Relaxed structures from a DFT study of interstitial Au in BaTiO3 (P4mm)

They can include metastable forms and reference structures, such as a clean host or a free molecule. Learned potentials proposed many of the starting structures, and made any amorphous part.

A periodic cell (AuBa12O36Ti12, charge +3), relaxed in r2SCAN with forces of up to 0.24 eV/Å left:
61
Lattice="-3.972 -7.944 -4.1134 3.972 -7.944 4.1134 -7.944 3.972 4.1134" pbc="T T T"
Ti -6.068 -5.861 -2.191
O -1.995 -11.898 -2.039
O -3.955 -9.933 -2.006
O -5.954 -7.947 -1.993
Au -3.969 -7.947 -2.034
O -1.984 -7.946 -1.974
O -7.925 -5.974 -2.025
O -3.974 -5.962 -1.967
O -2.009 -3.993 -2.027
Ba -3.967 -11.861 -0.014
Ba -7.899 -7.95 -0.037
Ba -0.047 -7.938 -0.015
Ba -7.963 -3.973 -0.036
Ba -3.982 -4.024 -0.003
O -1.975 -13.905 0.11
O -5.912 -9.888 0.114
O -9.927 -5.951 0.092
O -5.937 -2.014 0.128
O -1.971 -1.987 0.102
O -1.988 -9.926 0.189
O -5.953 -5.964 0.179
O -1.983 -5.956 0.176
Ba -3.947 -7.916 0.654
Ti -5.967 -9.932 1.942
Ti -9.826 -6.067 1.908
Ti -2.086 -2.088 1.926
Ti -5.962 -1.988 1.95
Ti -9.835 -1.892 1.928
Ti -1.945 -9.953 2.015
O 1.917 -7.942 1.986
Ti -5.976 -5.902 2.01
Ti -1.917 -5.941 2.014
O -1.969 -11.944 2.13
O 0.013 -9.98 2.123
O -7.969 -5.944 2.111
O 0.024 -5.911 2.098
O -5.983 -3.953 2.137
O -1.952 -3.946 2.118
O -7.959 -1.98 2.085
O -3.953 -1.992 2.094
O -5.935 -0.003 2.078
O -3.96 -9.968 2.19
O -5.997 -7.949 2.186
O -1.907 -7.943 2.201
O -3.964 -5.896 2.201
Ba -3.977 -3.97 4.045
Ba -7.963 -7.981 4.064
Ba 0.034 -7.955 4.07
Ba -3.955 -7.937 4.123
Ba -7.949 0.032 4.054
O -5.993 -9.963 4.236
O -6.016 -5.975 4.194
O -1.929 -5.953 4.186
O -5.986 -1.947 4.167
Ti -6.027 -5.98 6.002
Ti -1.977 -6.005 6.004
Ti -6.002 -1.976 5.982
O -3.97 -6.022 6.102
O -1.945 -3.982 6.14
O -3.992 -1.95 6.118
Ba -4 -3.993 7.612

A periodic cell (AuBa12O36Ti12, charge +1), relaxed in r2SCAN with forces of up to 0.20 eV/Å left:
61
Lattice="-3.972 -7.944 -4.1134 3.972 -7.944 4.1134 -7.944 3.972 4.1134" pbc="T T T"
Ti -6.036 -5.98 -2.184
Au -3.991 -8.256 -2.052
O -3.966 -6.076 -1.97
O -2.028 -3.958 -2.015
Ba -7.939 -3.95 -0.063
Ba -3.952 -11.875 0.01
Ba -7.955 -7.905 -0.01
Ba -0.017 -7.91 0.034
Ba -3.983 -4.008 -0.028
O -1.976 -13.897 0.098
O -1.998 -9.88 0.14
O -5.9 -9.835 0.068
O -9.928 -5.903 0.127
O -5.939 -1.989 0.111
O -1.986 -1.95 0.127
O -5.967 -5.94 0.178
O -1.975 -5.923 0.181
Ba -3.939 -7.821 0.591
Ti -5.964 -9.891 1.909
Ti -9.873 -2.02 1.93
Ti -5.993 -1.971 1.947
O -5.938 -11.865 2.004
Ti -1.963 -9.958 1.989
O -7.93 -9.859 1.989
O 1.933 -7.9 2.011
Ti -9.857 -5.975 1.957
Ti -6.009 -5.886 2.021
Ti -1.939 -5.877 2.028
Ti -2.107 -2.011 1.962
O -3.994 -13.787 2.086
O -1.937 -11.911 2.104
O -3.946 -9.932 2.149
O 0.009 -9.932 2.111
O -9.875 -7.933 2.102
O -7.94 -6.001 2.14
O 0.015 -5.87 2.11
O -9.565 -3.879 2.107
O -6.029 -3.937 2.135
O -2.032 -3.943 2.136
O 0.028 -2.281 2.085
O -3.992 -2.033 2.106
O -7.912 -1.848 2.077
O -5.899 0.052 2.078
O -2.333 0.087 2.089
O -5.966 -7.941 2.182
O -1.936 -7.907 2.189
O -3.991 -5.864 2.206
Ba 0.006 -7.942 4.048
Ba -7.964 0.055 4.045
Ba -7.955 -7.975 4.097
Ba -3.967 -7.925 4.126
Ba -4.003 -3.946 4.056
O -5.976 -9.936 4.218
O -6.002 -5.954 4.205
O -1.95 -5.926 4.185
O -5.991 -1.919 4.175
Ti -6.011 -6 6.03
Ti -1.954 -5.974 6.011
Ti -6.007 -1.917 6.004
O -3.974 -5.984 6.129
Ba -3.992 -3.913 7.643

A periodic cell (AuBa12O36Ti12, charge +1), relaxed in r2SCAN with forces of up to 0.21 eV/Å left:
61
Lattice="-3.972 -7.944 -4.1134 3.972 -7.944 4.1134 -7.944 3.972 4.1134" pbc="T T T"
Ba -3.908 -7.904 -3.999
Ti -5.973 -5.901 -2.065
O -2.033 -7.909 -2.022
O -7.965 -6.004 -1.969
O -3.995 -5.92 -2.027
O -3.986 -9.956 -1.943
O -1.949 -3.915 -1.9
Ba -4.006 -7.902 -0.017
O -5.994 -5.977 0.011
Ba -7.989 -3.951 -0.013
O -1.98 -9.933 0.085
O -2.049 -5.883 0.112
Ba -4.03 -3.999 0.052
Ba 0.071 -4.038 0.12
O -9.951 -5.966 0.164
O -6.124 -1.957 0.163
O -1.899 -2.027 0.202
Au 0.624 -9.939 0.936
Ti -5.96 -1.933 1.947
Ti -6 -9.925 1.953
Ti -2.126 -9.869 1.954
O -6.023 -8.047 2.001
Ti 1.899 -6.096 1.971
Ti -9.949 -5.967 2.007
O -3.978 -5.965 2.032
Ti -6.054 -5.899 1.953
Ti -2.101 -5.936 1.984
O -6.043 -3.983 2.034
Ti -9.96 -1.884 1.954
O -5.948 -11.97 2.118
O -2.071 -11.969 2.064
O -4.039 -9.957 2.091
O -2.072 -7.944 2.065
O 0.012 -6.052 2.093
O -7.986 -5.98 2.099
O 1.948 -4.039 2.091
O -4.001 -2.025 2.092
O -8.026 -1.892 2.076
O -2 -0.082 2.148
O 2.058 -8.038 2.23
O -1.987 -4.018 2.156
Ti -1.981 -1.966 2.197
O -5.961 -0.025 2.158
Ti 2.34 -9.959 2.549
O -0.372 -9.94 2.616
O -5.781 -6.011 3.825
Ba -8.126 -8.307 3.875
Ba -8.133 -3.638 3.897
Ba -4.013 -7.927 4.091
Ba -4.023 -4.013 4.097
Ba -0.002 -4.019 4.09
Ba -4.021 -0.023 4.117
O -5.989 -9.885 4.203
Ba -0.034 -7.919 4.167
O -2.002 -5.984 4.239
O -5.983 -2.079 4.235
O -2.003 -2.054 4.155
O 1.922 -6.058 4.251
Ti -1.895 -5.934 6.094
O -3.968 -2.117 6.148
O -3.867 -5.994 6.32

A periodic cell (AuBa12O36Ti12, charge +1), relaxed in r2SCAN with forces of up to 0.21 eV/Å left:
61
Lattice="-3.972 -7.944 -4.1134 3.972 -7.944 4.1134 -7.944 3.972 4.1134" pbc="T T T"
Ti -6.1 -5.999 -2.229
O -1.971 -11.939 -2.024
O -3.949 -9.916 -2.012
O -5.953 -7.94 -2.015
Au -3.539 -7.113 -2.048
O -4.375 -5.35 -2.033
O -1.922 -5.918 0.034
Ba -7.952 -3.996 -0.023
Ba -3.962 -3.97 0.04
O -2.006 -9.944 0.138
O -9.936 -5.985 0.094
O -5.971 -5.989 0.141
O -5.899 -1.991 0.1
O -1.97 -1.99 0.087
O -5.956 -9.945 0.167
Ba -4.052 -8.096 0.434
Ti -9.926 -6.002 1.935
Ti -1.972 -5.973 1.912
Ti -5.822 -1.992 1.945
Ti -1.929 -2.001 1.926
Ti -5.99 -9.984 2.016
Ti -2.004 -10.044 1.981
Ti -6.018 -5.956 1.965
O 0.033 -5.937 2.046
Ti -9.554 -1.746 1.97
O -5.946 -11.93 2.096
O -2.222 -11.841 2.084
O -7.948 -9.956 2.109
O 0.023 -10.01 2.072
O -1.937 -7.888 2.094
O -7.931 -5.992 2.093
O -3.912 -5.942 2.086
O -9.704 -4.107 2.125
O -5.929 -3.967 2.106
O -1.95 -3.933 2.079
O -7.784 -1.951 2.121
O -3.921 -1.975 2.104
O -9.827 0.042 2.104
O -5.903 -0.001 2.068
O -4.021 1.983 2.101
O -3.997 -9.913 2.197
O -5.985 -7.947 2.163
Ba -7.966 -7.963 4.027
Ba 0.001 -7.968 4.022
Ba -3.897 -7.893 4.039
Ba -3.946 -3.979 4.033
Ba -7.948 -3.991 4.095
Ba -0.023 -3.962 4.06
Ba -7.882 0.041 4.108
Ba -3.941 -0.016 4.09
O -5.97 -5.978 4.163
O 1.917 -6.004 4.155
O -1.933 -5.945 4.17
O -5.917 -1.973 4.193
O -5.864 -9.89 4.266
Ti -1.976 -6.008 6.007
Ti -6.023 -5.945 5.98
Ti -5.993 -1.961 6.029
O -3.948 -6.011 6.094
O -6 -4.012 6.117
Ba -4.055 -4.127 7.788

A periodic cell (AuBa12O36Ti12, charge +1), relaxed in r2SCAN with forces of up to 0.13 eV/Å left:
61
Lattice="-3.972 -7.944 -4.1134 3.972 -7.944 4.1134 -7.944 3.972 4.1134" pbc="T T T"
Ti -5.948 -5.919 -2.183
O -1.969 -7.921 -1.978
O -3.969 -5.969 -2.033
O -1.974 -3.973 -1.974
Ti -1.97 -6.023 -1.93
Ba -0.019 -11.885 0.039
Ba -4.007 -7.979 -0.028
O -1.978 -6.005 0.025
Ba -4.005 -3.992 -0.015
O -2.001 -1.983 -0.003
Ba -0.043 -0.02 0.023
O -2.12 -13.873 0.147
O -1.984 -9.934 0.109
O -5.967 -6.039 0.097
O -9.97 -5.87 0.078
Ba -7.854 -4.018 0.095
O -5.955 -1.992 0.145
Ti -6.033 -6.048 1.945
Ti -2.006 -5.956 1.937
Ti -2.056 -1.943 1.93
Ti -1.881 -9.912 1.966
O 1.926 -7.943 2.049
O -3.941 -6.079 2.015
Ti -10.025 -6.011 1.953
O -2.026 -4.051 1.979
O 1.925 -3.917 2.039
O 0.016 -1.964 2
Ti -5.956 -1.942 1.993
O -2.047 0.013 2.025
O -4.027 -13.799 2.06
O -1.968 -11.918 2.132
O 0 -9.948 2.128
O -1.953 -7.974 2.104
O -7.92 -6.031 2.068
O -0.041 -5.961 2.074
O -5.976 -4.073 2.07
O -3.988 -2.008 2.083
O -5.981 0.006 2.074
O -5.901 -11.849 2.201
O -3.85 -9.948 2.194
O -5.866 -8.028 2.217
O -7.937 -2.001 2.15
Ti -5.586 -9.902 2.537
O -8.283 -9.899 2.582
O -1.765 -2.032 3.8
Ba -4.141 -4.333 3.862
Ba -4.142 0.341 3.881
Ba -0.025 -7.922 4.085
Ba -7.925 -4.032 4.075
Ba -0.01 -3.956 4.061
Ba -7.953 0.022 4.086
Ba -3.877 -7.888 4.212
O -6.007 -6.046 4.237
O -1.992 -5.898 4.198
O -5.932 -1.994 4.172
O -5.852 -9.932 4.304
Au -3.313 -2.001 5.014
Ti -6.07 -2.056 6.045
Ti -5.956 -6.014 6.147
Ti -1.997 -5.798 6.064
O -3.971 -5.906 6.184

A periodic cell (AuBa12O36Ti12, charge +1), relaxed in r2SCAN with forces of up to 0.20 eV/Å left:
61
Lattice="-3.972 -7.944 -4.1134 3.972 -7.944 4.1134 -7.944 3.972 4.1134" pbc="T T T"
Ti -2.062 -9.907 -2.112
Ti -2.038 -5.965 -2.099
O -3.945 -9.908 -1.99
O -1.962 -7.914 -1.997
O -7.938 -5.898 -1.897
O -3.893 -5.906 -1.932
Ti -6.025 -5.893 -1.83
O -5.949 -8.068 -1.698
Au -1.989 -12.984 -0.412
Ba -3.973 -7.941 0.041
Ba -11.834 -3.982 0.002
Ba -7.993 -3.916 0.008
Ba -3.938 -3.911 -0.008
O -5.947 -1.986 0.04
O -1.963 -9.962 0.091
O -5.925 -5.95 0.117
O -1.958 -5.943 0.057
O -1.942 -1.883 0.071
O -6.043 -9.89 0.187
O -9.921 -5.949 0.154
O 0.068 -6.012 1.926
Ti -2.001 -5.917 1.902
Ti -6.002 -1.983 1.916
Ti -6.104 -9.873 2.038
Ti -2.047 -9.896 1.971
O -9.918 -7.883 2.014
Ti -5.975 -5.906 2.015
O -3.941 -1.989 2.038
Ti -2.047 -1.875 1.965
O -1.948 -11.935 2.118
O -3.92 -9.908 2.106
O 0.106 -9.896 2.097
O -1.947 -7.955 2.07
O -5.922 -7.912 2.14
O -3.9 -5.959 2.071
O -7.855 -5.932 2.117
O -5.914 -3.968 2.055
O -1.949 -3.999 2.069
O -7.895 -1.974 2.066
O -5.931 0.034 2.072
O -9.839 0.059 2.134
O -5.968 -11.868 2.159
Ba -8.001 -4.014 4.037
Ba -3.927 -4 4.022
O -5.918 -2.004 3.959
Ba -3.932 -7.92 4.084
Ba -0.079 -7.948 4.065
Ba -7.948 0.038 4.092
Ba -4.01 0.023 4.124
O -5.971 -9.881 4.232
Ba -7.585 -7.713 4.226
O -5.835 -5.875 4.215
O -1.941 -5.928 4.237
Ba -0.372 -3.744 4.2
O 1.998 -6.656 4.735
Ti -6.016 -2.197 5.728
Ti -1.995 -5.963 6.099
O -5.891 -3.956 6.129
Ti -5.914 -5.949 6.16
O -3.911 -5.922 6.244
O -4.005 -1.962 6.15

A periodic cell (AuBa26O78Ti26, charge +3), relaxed in r2SCAN with forces of up to 0.14 eV/Å left:
131
Lattice="11.9159 3.972 0 0 11.9159 -4.1134 3.972 0 12.3402" pbc="T T T"
Ti 2.104 9.816 -2.157
Ti 9.948 9.898 -2.157
Ti 9.819 13.783 -2.168
Ti 6.002 9.944 -2.144
O 1.976 7.961 -1.988
O 5.949 7.967 -1.992
O 11.916 9.944 -1.995
O 3.957 9.95 -1.99
O 7.945 9.958 -2
O 1.99 11.92 -1.956
O 5.95 11.933 -1.989
O 9.939 11.932 -1.993
O 7.953 13.906 -2.002
O 11.911 13.899 -1.961
Ba 3.993 3.994 -0.057
Ba 7.943 3.974 -0.055
Ba 3.985 7.937 -0.006
Ba 11.917 7.938 -0.048
Ba 7.914 7.963 -0.046
Ba 3.959 11.914 0.023
Ba 7.925 11.906 0
Ba 11.911 11.934 0.015
O 1.984 1.984 0.13
O 5.954 1.983 0.127
O 1.981 5.954 0.126
O 5.963 5.951 0.118
O 9.937 5.952 0.113
O 5.95 9.929 0.117
O 9.932 9.929 0.12
O 1.977 9.932 0.18
O 9.93 13.906 0.174
Ti 2.095 2.107 1.947
Ti 9.808 6.068 1.937
Ti 5.954 1.984 1.958
Ti 5.902 5.947 1.957
Ti 1.956 5.988 1.957
Ti 2.031 9.881 2.025
Ti 5.971 9.914 1.961
Ti 9.923 9.96 1.953
Ti 9.879 13.869 2.017
O 3.964 1.982 2.117
O 1.978 3.957 2.119
O 5.965 3.956 2.113
O 9.926 3.971 2.146
Au 11.916 3.973 2.108
O 3.975 5.929 2.103
O 7.96 5.936 2.105
O 11.919 5.962 2.146
O 1.999 7.911 2.125
O 5.967 7.918 2.099
O 9.941 7.924 2.11
O 3.982 9.894 2.127
O 7.953 9.906 2.096
O 11.918 9.91 2.11
O 5.952 11.907 2.103
O 9.915 11.887 2.126
O 7.934 13.877 2.122
O 11.91 13.843 2.203
O 13.95 15.885 2.213
Ba 3.987 11.909 4.029
Ba 3.991 3.984 4.113
Ba 7.957 3.976 4.131
Ba 3.985 7.914 4.09
Ba 7.944 7.935 4.088
Ba 11.911 7.928 4.134
Ba 7.937 11.897 4.086
Ba 11.893 11.888 4.092
O 5.959 1.988 4.231
O 5.969 5.954 4.226
O 5.985 9.897 4.179
O 9.925 9.913 4.231
O 13.902 9.916 4.23
O 9.905 13.88 4.24
O 13.893 13.851 4.199
O 1.982 1.989 4.292
O 9.935 5.953 4.29
Ba 11.917 3.979 4.796
Ti 5.995 9.868 6.003
Ti 13.858 13.838 6.014
Ti 5.967 1.985 6.072
Ti 5.951 5.942 6.066
Ti 9.882 6.022 6.133
Ti 13.951 6.021 6.135
O 3.978 9.876 6.126
Ti 9.926 9.941 6.063
Ti 13.898 9.925 6.062
O 6.008 11.928 6.123
Ti 9.911 13.896 6.064
O 3.985 2.009 6.242
O 5.97 3.982 6.216
O 3.978 5.975 6.218
O 7.934 5.979 6.245
O 5.974 7.948 6.209
O 9.908 7.96 6.248
O 13.921 7.967 6.245
O 7.939 9.921 6.211
O 11.912 9.925 6.222
O 9.913 11.914 6.228
O 13.885 11.911 6.219
O 11.914 13.885 6.21
O 9.879 3.96 6.321
O 11.908 6.015 6.323
Ba 3.973 11.912 7.616
Ba 3.99 3.998 8.197
Ba 7.946 3.989 8.201
Ba 3.976 7.949 8.173
Ba 7.951 7.945 8.197
Ba 11.897 7.971 8.203
Ba 7.932 11.909 8.175
Ba 11.888 11.892 8.17
O 5.984 2.014 8.298
Ba 11.895 3.976 8.287
O 13.898 6.009 8.315
O 5.955 5.978 8.357
O 9.908 5.986 8.362
O 5.949 9.939 8.359
O 9.916 9.944 8.363
O 13.905 9.948 8.358
O 13.905 13.902 8.351
Ti 5.994 2.01 10.111
Ti 13.858 5.997 10.13
O 3.978 2.047 10.245
O 13.852 3.98 10.234
Ti 5.954 5.923 10.184
Ti 9.908 5.977 10.193
O 7.941 2.008 10.334
O 5.969 3.988 10.327
O 9.936 3.98 10.334
O 7.937 5.979 10.348
O 11.918 5.989 10.324
O 13.891 7.965 10.334

A periodic cell (AuBa26O78Ti26, charge +1), relaxed in r2SCAN:
131
Lattice="11.9159 3.972 0 0 11.9159 -4.1134 3.972 0 12.3402" pbc="T T T"
Ti 9.925 9.943 -2.154
Ti 2.08 9.882 -2.139
Ti 5.969 9.94 -2.147
Ti 9.81 13.835 -2.141
O 2.058 7.923 -1.99
O 5.964 7.937 -1.998
O 3.99 9.868 -1.985
O 7.928 9.929 -2.002
O 11.915 9.947 -1.999
O 5.916 11.917 -2.001
O 9.856 11.897 -1.989
O 2.345 11.991 -2
O 11.93 13.562 -2
O 7.922 13.833 -1.993
Au 11.895 15.532 -2.039
Ba 7.932 3.966 -0.067
Ba 3.98 3.974 -0.042
Ba 3.981 7.928 -0.007
Ba 7.932 7.946 -0.037
Ba 11.919 7.917 -0.036
Ba 3.988 11.921 0.031
Ba 7.924 11.898 -0.003
Ba 11.912 11.894 0.026
O 1.995 1.974 0.099
O 5.961 1.982 0.108
O 1.984 5.938 0.113
O 9.932 5.946 0.085
O 5.955 5.955 0.101
O 5.958 9.929 0.115
O 9.932 9.915 0.113
O 1.966 9.958 0.137
O 9.946 13.928 0.133
Ti 2.059 1.944 1.93
Ti 5.934 1.983 1.95
Ti 5.952 5.942 1.945
Ti 9.844 5.926 1.923
Ti 1.98 5.908 1.952
Ti 2.013 9.875 1.99
Ti 5.968 9.903 1.958
Ti 9.934 9.892 1.951
Ti 9.898 13.87 1.988
O 4.013 2.093 2.103
O 1.952 3.953 2.109
O 6.016 3.989 2.103
O 9.576 4.043 2.105
O 11.922 5.808 2.134
O 3.969 5.929 2.102
O 7.917 6.066 2.089
O 1.998 7.933 2.101
O 9.972 7.923 2.104
O 5.927 7.951 2.098
O 3.973 9.925 2.111
O 7.953 9.903 2.098
O 11.919 9.92 2.11
O 5.965 11.92 2.115
O 9.92 11.904 2.104
O 11.915 13.874 2.169
Ba 3.982 11.915 4.033
Ba 3.981 3.978 4.087
Ba 7.927 3.983 4.136
Ba 3.975 7.917 4.071
Ba 7.954 7.935 4.074
Ba 11.917 7.899 4.085
Ba 7.949 11.897 4.069
Ba 11.901 11.888 4.068
O 5.957 1.995 4.24
O 5.961 5.968 4.233
O 5.976 9.902 4.176
O 9.932 9.912 4.223
O 13.899 9.921 4.225
O 9.918 13.88 4.223
O 13.893 13.858 4.191
O 1.998 1.995 4.304
O 9.92 5.959 4.301
Ba 11.922 4.059 4.717
Ti 5.993 9.886 6.001
Ti 13.866 13.854 6.01
Ti 5.971 1.987 6.082
Ti 5.938 5.952 6.072
Ti 9.873 6.027 6.141
Ti 13.956 6.019 6.145
O 3.974 9.896 6.136
Ti 9.937 9.94 6.056
Ti 13.895 9.924 6.06
O 6.007 11.93 6.112
Ti 9.917 13.903 6.053
O 7.946 1.98 6.22
O 5.96 3.993 6.224
O 3.973 5.982 6.213
O 5.964 7.962 6.213
O 9.905 7.966 6.246
O 13.927 7.978 6.244
O 7.939 9.928 6.201
O 11.914 9.923 6.213
O 9.93 11.909 6.208
O 13.887 11.919 6.216
O 11.92 13.886 6.201
O 3.99 2.016 6.255
O 9.891 3.968 6.305
O 13.937 3.987 6.315
O 7.927 5.987 6.25
O 11.908 6.037 6.319
Ba 3.978 11.976 7.64
Ba 3.985 4.011 8.209
Ba 7.95 3.997 8.198
Ba 3.967 7.963 8.176
Ba 7.935 7.96 8.207
Ba 11.895 7.977 8.206
Ba 7.947 11.909 8.161
Ba 11.894 11.905 8.184
O 5.996 2.02 8.286
Ba 11.898 3.98 8.262
O 5.951 5.981 8.346
O 9.907 5.985 8.348
O 13.897 6.014 8.309
O 9.92 9.939 8.349
O 13.897 9.95 8.348
O 5.956 9.958 8.372
O 13.896 13.916 8.372
Ti 5.997 2.032 10.109
Ti 13.845 6.014 10.134
O 3.991 2.063 10.227
O 13.862 3.98 10.227
Ti 5.948 5.976 10.185
Ti 9.893 5.981 10.19
O 7.953 1.999 10.315
O 5.98 3.982 10.319
O 9.937 3.966 10.318
O 7.956 5.947 10.338
O 11.925 5.974 10.312
O 13.887 7.96 10.329

A periodic cell (AuBa26O78Ti26, charge +2, atomic moments summing to 0.9 μB), relaxed in r2SCAN with forces of up to 0.12 eV/Å left:
131
Lattice="11.9159 3.972 0 0 11.9159 -4.1134 3.972 0 12.3402" pbc="T T T"
Ti 2.068 9.848 -2.156
Ti 9.936 9.919 -2.16
Ti 9.848 13.812 -2.166
Ti 5.979 9.938 -2.147
O 2.008 7.947 -1.994
O 5.956 7.951 -1.996
O 3.965 9.911 -1.995
O 7.94 9.943 -2.005
O 11.918 9.945 -2.002
O 2.116 11.92 -1.969
O 5.937 11.921 -1.996
O 9.908 11.917 -1.998
O 11.914 13.768 -1.974
O 7.945 13.871 -2.007
Ba 3.989 3.984 -0.047
Ba 7.95 3.97 -0.048
Ba 3.983 7.936 -0.014
Ba 11.92 7.934 -0.047
Ba 7.925 7.955 -0.044
Ba 3.965 11.912 0.012
Ba 7.929 11.905 -0.013
Ba 11.913 11.922 0.007
O 1.981 1.978 0.123
O 5.956 1.98 0.118
O 1.986 5.949 0.118
O 9.943 5.948 0.11
O 5.966 5.95 0.11
O 5.953 9.927 0.113
O 9.933 9.925 0.114
O 1.975 9.932 0.174
O 9.934 13.903 0.169
Ti 2.063 2.067 1.945
Ti 9.843 6.035 1.938
Ti 9.927 9.938 1.948
Ti 5.954 1.981 1.954
Ti 5.929 5.946 1.951
Ti 1.974 5.959 1.951
Ti 2.029 9.872 2.016
Ti 5.975 9.91 1.957
Ti 9.886 13.862 2.011
O 3.974 2.011 2.11
O 2.011 3.965 2.114
O 5.982 3.964 2.107
O 9.8 3.968 2.132
Au 11.915 3.967 2.071
O 3.983 5.938 2.1
O 7.954 5.973 2.101
O 11.921 6.084 2.134
O 2 7.911 2.12
O 5.963 7.928 2.095
O 9.913 7.934 2.105
O 3.98 9.9 2.123
O 7.948 9.916 2.093
O 11.921 9.902 2.106
O 5.953 11.911 2.104
O 9.918 11.886 2.122
O 7.935 13.878 2.119
O 11.91 13.846 2.196
Ba 3.986 11.908 4.026
Ba 3.991 3.978 4.099
Ba 7.955 3.972 4.12
Ba 3.987 7.911 4.083
Ba 7.951 7.932 4.081
Ba 11.914 7.932 4.122
Ba 7.942 11.896 4.082
Ba 11.896 11.883 4.085
O 5.96 1.987 4.23
O 5.97 5.955 4.226
O 5.987 9.896 4.177
O 9.927 9.913 4.232
O 13.904 9.917 4.229
O 13.893 13.848 4.195
O 9.909 13.877 4.239
O 1.981 1.985 4.289
O 9.938 5.95 4.287
Ba 11.92 3.975 4.752
Ti 5.998 9.869 6.001
Ti 13.861 13.839 6.012
Ti 5.97 1.983 6.071
Ti 5.953 5.94 6.065
Ti 9.887 6.016 6.13
Ti 13.95 6.012 6.13
O 3.979 9.872 6.121
Ti 9.931 9.94 6.066
Ti 13.901 9.922 6.063
O 6.011 11.925 6.116
Ti 9.915 13.895 6.066
O 3.984 2.008 6.24
O 5.968 3.982 6.216
O 3.979 5.973 6.216
O 7.935 5.976 6.242
O 5.975 7.948 6.208
O 9.911 7.955 6.246
O 13.919 7.965 6.241
O 7.94 9.919 6.21
O 11.914 9.926 6.223
O 9.917 11.91 6.227
O 13.887 11.91 6.218
O 11.917 13.88 6.207
O 9.885 3.956 6.313
O 13.944 3.971 6.32
O 11.907 6.008 6.315
Ba 3.975 11.912 7.611
Ba 3.99 4 8.197
Ba 7.949 3.989 8.199
Ba 7.945 7.948 8.203
Ba 3.976 7.951 8.18
Ba 11.897 7.969 8.204
Ba 7.93 11.91 8.182
Ba 11.894 11.897 8.182
O 5.986 2.014 8.294
Ba 11.898 3.973 8.276
O 5.959 5.974 8.35
O 13.898 6.008 8.311
O 13.909 13.903 8.347
O 9.911 5.98 8.357
O 5.946 9.94 8.356
O 9.917 9.938 8.355
O 13.904 9.943 8.35
Ti 5.997 2.018 10.11
Ti 13.859 6.004 10.128
O 3.98 2.045 10.237
O 13.854 3.973 10.228
Ti 5.955 5.944 10.181
Ti 9.908 5.974 10.192
O 7.943 2.004 10.33
O 5.972 3.983 10.324
O 9.94 3.971 10.331
O 7.946 5.963 10.344
O 11.924 5.98 10.321
O 13.893 7.959 10.331

A periodic cell (AuBa26O78Ti26, charge +1), relaxed in r2SCAN with forces of up to 0.11 eV/Å left:
131
Lattice="11.9159 3.972 0 0 11.9159 -4.1134 3.972 0 12.3402" pbc="T T T"
Ti 1.949 9.912 -2.188
Ti 5.903 9.94 -2.135
Ti 9.869 9.905 -2.144
Ti 9.893 13.907 -2.078
O 1.962 7.932 -2.036
O 5.936 7.956 -1.958
O 3.956 9.927 -2.028
O 7.926 9.912 -1.995
O 11.904 9.905 -2.002
O 1.963 11.933 -2.032
O 5.929 11.915 -1.985
O 9.902 11.902 -2.011
O 7.927 13.903 -2.002
O 11.883 13.898 -2.037
Ba 3.979 7.908 -0.056
O 1.963 9.904 -0.146
Ba 11.823 11.84 -0.082
Ba 3.961 3.979 0.016
Ba 7.885 4.011 0.029
Ba 11.916 4.001 0.005
Ba 7.921 7.944 -0.011
Ba 11.877 7.931 -0.014
Ba 3.945 11.941 -0.02
Ba 7.904 11.902 -0.023
O 1.983 2.016 0.125
O 5.926 1.986 0.141
O 1.957 5.939 0.117
O 9.912 5.944 0.127
O 5.932 5.975 0.117
O 5.951 9.935 0.098
O 9.903 9.912 0.113
O 9.894 13.896 0.052
Ti 1.908 9.701 1.62
Ti 5.887 9.944 1.936
Ti 9.871 13.908 1.911
O 11.935 13.858 1.94
Ti 1.961 1.961 1.98
Ti 5.921 1.998 1.979
Ti 1.934 5.885 1.957
Ti 5.923 5.975 1.982
Ti 9.899 5.971 1.965
O 1.969 7.929 1.996
O 3.945 9.897 1.97
Ti 9.867 9.923 1.959
O 3.945 1.998 2.131
O 1.966 3.983 2.127
O 5.934 3.981 2.114
O 9.91 3.967 2.119
O 3.953 5.965 2.111
O 7.921 5.966 2.11
O 11.902 5.969 2.114
O 5.946 7.948 2.104
O 9.913 7.944 2.111
O 7.94 9.929 2.102
O 11.905 9.932 2.109
O 5.974 11.923 2.092
O 9.912 11.923 2.087
O 7.967 13.902 2.079
Au 13.901 14.84 3.697
Ba 3.926 3.999 4.106
Ba 7.911 3.995 4.078
Ba 11.879 4.001 4.086
Ba 4.01 7.914 4.09
Ba 7.896 7.975 4.081
Ba 11.886 7.972 4.094
Ba 7.954 11.924 4.093
Ba 11.815 11.883 4.085
O 1.96 2.006 4.231
O 5.947 2.004 4.2
O 5.948 5.956 4.221
O 9.903 5.976 4.204
O 9.895 9.927 4.232
O 5.929 9.95 4.242
Ba 4.341 12.13 4.197
O 13.875 9.986 4.251
O 9.925 13.915 4.263
O 13.88 13.208 4.728
Ti 5.924 2.035 6.03
Ti 9.849 6.011 6.03
O 1.985 0.062 6.111
Ti 5.902 5.958 6.073
Ti 13.823 6.022 6.086
Ti 5.895 9.918 6.119
Ti 9.871 9.929 6.083
Ti 13.829 9.981 6.12
Ti 9.887 13.891 6.126
O 4.025 2.013 6.229
O 5.983 3.977 6.206
O 9.907 3.961 6.188
O 3.997 5.932 6.229
O 7.944 5.96 6.21
O 11.882 5.978 6.23
O 5.955 7.944 6.222
O 9.898 7.937 6.208
O 7.956 9.931 6.235
O 11.881 9.895 6.234
O 9.917 11.925 6.235
O 13.893 7.916 6.252
O 4.008 9.955 6.314
O 6.002 11.953 6.258
O 11.884 13.935 6.344
Ti 13.815 13.946 6.405
O 13.873 11.762 6.55
Ba 3.955 3.972 8.214
Ba 7.899 3.984 8.204
Ba 3.962 7.91 8.238
Ba 7.908 7.948 8.193
Ba 11.863 7.95 8.216
Ba 7.926 11.911 8.217
Ba 11.509 4.166 8.296
O 13.89 5.918 8.344
O 5.954 9.93 8.306
Ba 11.853 11.885 8.266
O 6.049 2.075 8.402
O 5.951 5.935 8.351
O 9.827 6.044 8.397
O 13.876 9.832 8.388
O 9.908 9.918 8.356
O 13.876 13.898 8.36
Ti 5.901 5.955 10.198
Ti 13.841 5.974 10.181
Ti 5.975 2.045 10.284
Ti 9.818 6.007 10.267
O 11.918 5.96 10.343
O 4.006 1.998 10.351
O 7.967 2.01 10.398
O 13.895 3.938 10.371
O 5.972 3.996 10.386
O 9.887 4.01 10.377
O 7.919 5.976 10.375
O 13.889 7.905 10.358
